Calculations on fcc iridium (+2.4% uniaxial strain along [001]) with DFT-PBEsol yield a density of 22.47 g/cm^3, a nearest-neighbor distance averaged over all atoms of 2.691 Å, a shortest bond length from Ir to its first coordination sphere of 2.691 Å, a longest Ir–neighbour distance in the first coordination sphere of 2.733 Å and an average transverse strain of -0.630 %. Experimentally, unstrained Ir (Fm-3m) has a density of 22.4 g/cm³ (from specific gravity).

With DFT-PBEsol, we obtain for tetragonal niobium tantalum carbide (NbTa₂C₃) (space group I4/mmm) a density of 12.38 g/cm^3, a nearest-neighbor distance averaged over all atoms of 2.205 Å, a unit-cell parameter a of 3.141 Å, a cell length c of 13.34 Å and a mean Nb-site bond distance (CN = 6) of 2.229 Å.

Calculations on trigonal gallium aluminum phosphide (GaAlP₂) (space group P3m1) with DFT-PBEsol yield a density of 3.247 g/cm^3, a nearest-neighbor distance averaged over all atoms of 2.359 Å, a unit-cell parameter a of 3.847 Å, a cell length c of 6.332 Å and a mean Ga-site bond distance (CN = 4) of 2.361 Å.

Calculations on O3-NaScO₂ with DFT-PBEsol yield a density of 3.579 g/cm^3, a nearest-neighbor distance averaged over all atoms of 2.198 Å, a unit-cell parameter a of 3.146 Å, a cell length c of 16.23 Å and a mean Sc-site bond distance (CN = 6) of 2.123 Å. Experimentally, it has a = 3.166, c = 16.27 Å (diffraction).

With DFT-PBEsol, we obtain for zinc blende cadmium selenide (-1% biaxial strain in the (001) plane) a density of 5.684 g/cm^3, a nearest-neighbor distance averaged over all atoms of 2.629 Å, a shortest bond length from Se to its first coordination sphere of 2.629 Å, a longest Se–neighbour distance in the first coordination sphere of 2.629 Å and a relative change in the (001) interplanar spacing of 1.433 %. In the lab, unstrained CdSe (zinc blende, F-43m) shows a density of 5.66 g/cm³.

With DFT-PBEsol, we obtain for TiVC2 (space group P-4m2) a density of 4.275 g/cm^3, a nearest-neighbor distance averaged over all atoms of 1.956 Å, a unit-cell parameter a of 3.226 Å, a cell length c of 4.586 Å and a mean V-site bond distance (CN = 4) of 1.932 Å.

With DFT-r2SCAN, we obtain for cubic intermetallic TiVRu₂ (space group Fm3̄m) a density of 8.994 g/cm^3, a nearest-neighbor distance averaged over all atoms of 2.623 Å, a unit-cell parameter a of 6.057 Å, a mean separation ⟨d⟩ between vanadium and its 8 closest neighbors of 2.623 Å and a mean separation ⟨d⟩ between titanium and its 8 closest neighbors of 2.623 Å.

Calculations on cubic intermetallic TiRh₂In (space group Fm3̄m) with DFT-PBEsol yield a density of 10.01 g/cm^3, a nearest-neighbor distance averaged over all atoms of 2.708 Å, a unit-cell parameter a of 6.253 Å and a mean Rh-site bond distance (CN = 8) of 2.708 Å.

With DFT-r2SCAN, we obtain for trigonal calcium tin antimonide (CaSn₂Sb₂) (space group P3̄m1) a density of 5.381 g/cm^3, a nearest-neighbor distance averaged over all atoms of 3.082 Å, a unit-cell parameter a of 5.299 Å, a cell length c of 6.612 Å and a mean Sn-site bond distance (CN = 4) of 3.063 Å.

Calculations on tetragonal WGeTi (space group I4mm) with DFT-PBEsol yield a density of 11.10 g/cm^3, a nearest-neighbor distance averaged over all atoms of 2.706 Å, a unit-cell parameter a of 3.296 Å, a cell length c of 8.383 Å and a mean Ti-site bond distance (CN = 10) of 2.736 Å.

With DFT-PBEsol, we obtain for Nb4Fe3RuSb4 (space group P-43m) a density of 8.880 g/cm^3, a nearest-neighbor distance averaged over all atoms of 2.567 Å, a unit-cell parameter a of 5.952 Å, a mean separation ⟨d⟩ between iron and its 8 closest neighbors of 2.563 Å and a mean separation ⟨d⟩ between ruthenium and its 8 closest neighbors of 2.622 Å.

Calculations on IrRh (space group P4/mmm) with DFT-PBEsol yield a density of 17.79 g/cm^3, a nearest-neighbor distance averaged over all atoms of 2.689 Å, a mean separation ⟨d⟩ between iridium and its 12 closest neighbors of 2.690 Å and a mean separation ⟨d⟩ between rhodium and its 12 closest neighbors of 2.690 Å.

Calculations on CdPbSe2 (space group P-4m2) with DFT-PBEsol yield a density of 5.952 g/cm^3, a nearest-neighbor distance averaged over all atoms of 2.727 Å, a unit-cell parameter a of 4.491 Å, a cell length c of 6.605 Å and a mean Pb-site bond distance (CN = 4) of 2.925 Å.

With DFT-PBEsol, we obtain for cubic magnesium silicide (space group Fm3̄m) (+1.5% uniaxial strain along [001]) a density of 1.994 g/cm^3, a nearest-neighbor distance averaged over all atoms of 2.748 Å, a shortest bond length from Si to its first coordination sphere of 2.748 Å, a longest Si–neighbour distance in the first coordination sphere of 2.748 Å and an average transverse strain of -0.247 %. Experiment gives unstrained Mg2Si (antifluorite, Fm-3m) a density of 1.99 g/cm³.

With DFT-PBEsol, we obtain for MgCdSe2 (space group R3m) a density of 4.502 g/cm^3, a nearest-neighbor distance averaged over all atoms of 2.588 Å, a unit-cell parameter a of 4.259 Å, a cell length c of 20.76 Å and a mean Cd-site bond distance (CN = 4) of 2.631 Å.

Calculations on rock salt lead telluride with DFT-PBEsol yield a density of 8.341 g/cm^3, a nearest-neighbor distance averaged over all atoms of 3.218 Å, a unit-cell parameter a of 6.436 Å and a mean Pb-site bond distance (CN = 6) of 3.218 Å. Measurements on it find a density of 8.16 g/cm³ (300 K) and a = 6.46 Å (single crystal, 300 K).

With DFT-PBEsol, we obtain for rock salt strontium telluride (space group Fm3̄m) (-2% uniaxial strain along [001]) a density of 5.019 g/cm^3, a nearest-neighbor distance averaged over all atoms of 3.241 Å, a shortest bond length from Sr to its first coordination sphere of 3.241 Å, a longest Sr–neighbour distance in the first coordination sphere of 3.314 Å and an average transverse strain of 0.217 %. Experiment gives unstrained SrTe (rock-salt, Fm-3m) a density of 4.83 g/cm³.

Calculations on LaIn3 (space group Pm-3m) with DFT-PBEsol yield a density of 7.715 g/cm^3, a nearest-neighbor distance averaged over all atoms of 3.326 Å, a unit-cell parameter a of 4.703 Å and a mean La-site bond distance (CN = 12) of 3.326 Å. Experiment gives it a = 4.732 Å.

With DFT-PBEsol, we obtain for cubic Ba₄Se₃S (space group Pm3̄m) a density of 4.930 g/cm^3, a nearest-neighbor distance averaged over all atoms of 3.254 Å, a unit-cell parameter a of 6.508 Å, a mean separation ⟨d⟩ between sulfur and its 6 closest neighbors of 3.254 Å and a mean separation ⟨d⟩ between selenium and its 6 closest neighbors of 3.254 Å.

Calculations on cubic boron antimonide with DFT-PBEsol yield a density of 6.171 g/cm^3, a nearest-neighbor distance averaged over all atoms of 2.263 Å, a unit-cell parameter a of 5.226 Å and a mean Sb-site bond distance (CN = 4) of 2.263 Å.

With DFT-PBEsol, we obtain for TiTaVC3 (space group I4mm) a density of 8.792 g/cm^3, a nearest-neighbor distance averaged over all atoms of 2.087 Å, a unit-cell parameter a of 3.046 Å, a cell length c of 12.85 Å and a mean V-site bond distance (CN = 6) of 2.138 Å.

Calculations on BaAlSiH (space group P3m1) with DFT-PBEsol yield a density of 3.945 g/cm^3, a nearest-neighbor distance averaged over all atoms of 2.140 Å, a unit-cell parameter a of 4.300 Å, a cell length c of 5.084 Å and a mean Ba-site bond distance (CN = 3) of 2.558 Å. In the lab, BaAlSiH (P3m1) shows a = 4.309 Å (powder).

With DFT-PBEsol, we obtain for tetragonal intermetallic Ta₂NbRu₃ (space group P4/mmm) a density of 13.46 g/cm^3, a nearest-neighbor distance averaged over all atoms of 2.684 Å, a unit-cell parameter a of 3.040 Å, a cell length c of 10.12 Å and a mean Ta-site bond distance (CN = 8) of 2.680 Å.

Calculations on cubic Cs₂AgAsBr₆ (space group Fm3̄m) with DFT-r2SCAN yield a density of 4.678 g/cm^3, a nearest-neighbor distance averaged over all atoms of 2.923 Å, a unit-cell parameter a of 10.96 Å and a mean As-site bond distance (CN = 6) of 2.666 Å.